First-principles data

According to MACE-MPA-0 (machine-learned potential), ZnBeS<sub>2</sub> (space group P3m1, #156) has a volume per atom of 17.3 Å^3/atom.

At the TPSS level, zinc-blende manganese monotelluride (remark: not the ground state) shows a volume per atom of 32.4 Å^3/atom. Experiment gives MnTe (P63/mmc) a volume of 24.89 Å³/atom (diffraction).

According to r2SCAN, Mg<sub>2</sub>NH (space group R-3m, #166) has a volume per atom of 11.0 Å^3/atom.

At the rigid-ion Morse (force field) level, Ti<sub>2</sub>ZrSiO<sub>8</sub> (space group Cmmm, #65) shows a volume per atom of 10.5 Å^3/atom.

According to r2SCAN, Al<sub>3</sub>BP<sub>4</sub> (space group R3m, #160) has a volume per atom of 18.3 Å^3/atom.

At the r2SCAN level, full-Heusler Co<sub>2</sub>MnSi ((110) biaxial strain, ε = +4.5%) shows a volume per atom of 11.5 Å^3/atom. Experiment gives unstrained Co2MnSi (Fm-3m) a volume of 11.09 Å³/atom (diffraction).

At the LDA level, BaPbSe2 (space group P63/mmc) shows a volume per atom of 31.2 Å^3/atom.

At the SevenNet-0 (machine-learned potential) level, ordered HgSn<sub>0.5</sub>Ge<sub>0.5</sub>P<sub>2</sub> (space group I-4, #82) shows a volume per atom of 24.8 Å^3/atom.

According to r²SCAN+rVV10, Ag2HgSiTe4 (space group I-42m) has a volume per atom of 31.0 Å^3/atom.

According to MACE-MPA-0 (machine-learned potential), Pd<sub>2</sub>ScCd<sub>2</sub> (space group C2/m, #12) (remark: doubtful) has a volume per atom of 18.5 Å^3/atom.

At the SevenNet-l3i5 (machine-learned potential) level, ordered Zn<sub>0.75</sub>Hg<sub>0.25</sub>S<sub>0.75</sub>Se<sub>0.25</sub> (space group Pm, #6) shows a volume per atom of 22.6 Å^3/atom.

At the HSE06 level, TaAgGe2 (space group P4/nmm) shows a volume per atom of 16.7 Å^3/atom.

According to r²SCAN+D3(BJ), HfZrTiS₆ (space group #156) (under uniaxial strain of -0.75% in the [11-20] direction) has a volume per atom of 21.3 Å^3/atom.

At the r2SCAN level, ordered RbSbS<sub>0.5</sub>TeSe<sub>0.5</sub> (space group P1, #1) shows a volume per atom of 39.7 Å^3/atom.

At the mBEEF level, Sr4PbSe5 (space group I4/m) shows a volume per atom of 31.1 Å^3/atom.

According to r2SCAN, Na2CaHfTe4 (space group P2/m) (at 4 GPa) has a volume per atom of 27.6 Å^3/atom.

According to PET-OMat-S (machine-learned potential), L12 MnNi3 (space group Pm-3m) (-1% uniaxial strain along [110]) has a volume per atom of 11.2 Å^3/atom. Experiment gives unstrained MnNi3 (Pm-3m) a volume of 11.60 Å³/atom (diffraction).

At the CHGNet 0.3.0 (machine-learned potential) level, Sc2GaN3 (space group P-3m1) (-1% biaxial strain in the (0001) plane) shows a volume per atom of 10.8 Å^3/atom.

At the r2SCAN level, SrCd2AgZn (space group Fmm2) shows a volume per atom of 24.0 Å^3/atom.

According to BEEF-vdW, Mo<sub>9</sub>Ti<sub>2</sub>Ta (space group Immm, #71) has a volume per atom of 16.0 Å^3/atom.

At the HISS+SOC level, CsSiSe<sub>3</sub> (space group P-1, #2) shows a volume per atom of 34.4 Å^3/atom.

According to PET-OMat-S (machine-learned potential), NiSbAs (space group Pmn21) has a volume per atom of 19.0 Å^3/atom.

At the PBE0 level, ordered CsZnAs<sub>0.5</sub>Sb<sub>0.5</sub> (space group P-6m2, #187) shows a volume per atom of 34.1 Å^3/atom.

According to PBEsol, B2 MgAu (space group Pm-3m, #221) has a volume per atom of 17.3 Å^3/atom. As measured, it has a volume of 17.31 Å³/atom (diffraction).